First-principles data

GGA-PBEsol run on HfTi5Sn4 [P4/m] finished: V/N = 19.2 Å3/atom
r²SCAN run on Hg4SSeTe2 [I-4], +1.6% biaxial strain in the (100) plane finished: V/N = 31.8 Å3/atom
DFT-LDA run on Ge2SSe [Pmn21, #31], (010) biaxial strain, ε = +0.8% (remark: doubtful: it relaxed to a cell whose proportions differ from the given one's by over 8%) finished: V/N = 20.3 Å3/atom
MACE-MPA-0 (machine-learned potential) run on W5VN6 [P3m1, #156] finished: V/N = 11.5 Å3/atom
r²SCAN run on Mg2Pt4B [Cmmm] finished: V/N = 14.9 Å3/atom
PET-OMat-S (machine-learned potential) run on In5GaNAs5 [Cm] finished: V/N = 26.0 Å3/atom
r²SCAN run on Pd2Au5AgHg [P1] finished: V/N = 17.3 Å3/atom
HSE run on AgAlSe2O8 [C2/m] finished: V/N = 13.8 Å3/atom
MACE-MPA-0 (machine-learned potential) run on YPd5Al4 [P4/mmm], +1.5% uniaxial strain along [100] finished: V/N = 15.8 Å3/atom
rev-vdW-DF2 run on VOF2 [Imm2], spins parallel finished: V/N = 12.1 Å3/atom
GGA-PBEsol run on Mg3Cu2Pb2P4 [P-3m1] finished: V/N = 19.1 Å3/atom
MS-B86bl run on BaSrF2 [R-3m] finished: V/N = 29.8 Å3/atom
HSE12s+SOC run on Sr4Au3Sb [I4/mmm, #139] finished: V/N = 29.6 Å3/atom
PET-MAD-S 1.6 (machine-learned potential) run on Y3PdIn5 [P-62m], -1.5% uniaxial strain along [1-100] finished: V/N = 24.0 Å3/atom
Stillinger-Weber (force field) run on greenockite (cadmium sulfide), (10-10) biaxial strain, ε = +1% finished: V/N = 25.2 Å3/atom [expt.: unstrained CdS (P63mc): volume = 25.12 Å³/atom (diffraction)]
HSE06+D3(BJ) run on ZrTiSe4 [P2/m, #10] finished: V/N = 22.0 Å3/atom [expt.: volume = 23.13 Å³/atom (diffraction)]
GGA-PBEsol run on Zr2TiWN4 [C2/m, #12], (100) biaxial strain, ε = -0.5% finished: V/N = 10.6 Å3/atom
r²SCAN run on YWO4 [I41/a], at 3 GPa finished: V/N = 12.2 Å3/atom
DFT-LDA run on In2BiTe [R-3m, #166] finished: V/N = 28.3 Å3/atom
r²SCAN run on Sr2Mo2CP2 [C2/m], +2% biaxial strain in the (100) plane finished: V/N = 20.6 Å3/atom
PET-OMat-S (machine-learned potential) run on Hf4AgIn3 [I4/mmm], +3% biaxial strain in the (100) plane finished: V/N = 21.5 Å3/atom
r²SCAN run on Ga2AlAs2Bi [P3m1] finished: V/N = 25.7 Å3/atom
GGA-PBEsol run on BaSP2O8 [C2/m, #12] finished: V/N = 13.1 Å3/atom
r²SCAN run on barium titanium selenide [I4/mcm, #140] finished: V/N = 25.7 Å3/atom
GGA-PBEsol run on MnFe2Ga3 [Cmmm] finished: V/N = 12.6 Å3/atom
SevenNet-0 (machine-learned potential) run on BaMnSb [P4/nmm] (remark: not the ground state) finished: V/N = 30.5 Å3/atom
PET-OMat-S (machine-learned potential) run on VMnCo4Ga2 [R3m], R3m order with 75% unlike pairs finished: V/N = 11.9 Å3/atom
SevenNet-0 (machine-learned potential) run on BaSb3 [P21/c, #14] finished: V/N = 35.3 Å3/atom
CHGNet 0.3.0 (machine-learned potential) run on ZrTa4Mo [Amm2] finished: V/N = 18.6 Å3/atom
PET-MAD-S 1.6 (machine-learned potential) run on CaIrO3-type alumina, at 6 gigapascals finished: V/N = 8.0 Å3/atom [expt.: Al2O3 (R-3c) at ambient pressure: volume = 8.49 Å³/atom (298 K, diffraction)]
GGA-PBEsol run on In4NP2Sb [Pm, #6] finished: V/N = 24.6 Å3/atom
rev-vdW-DF2 run on tantalum ditelluride [Fmm2, #42] finished: V/N = 28.3 Å3/atom [expt.: TaTe2 (C2/m): volume = 26.32 Å³/atom (diffraction)]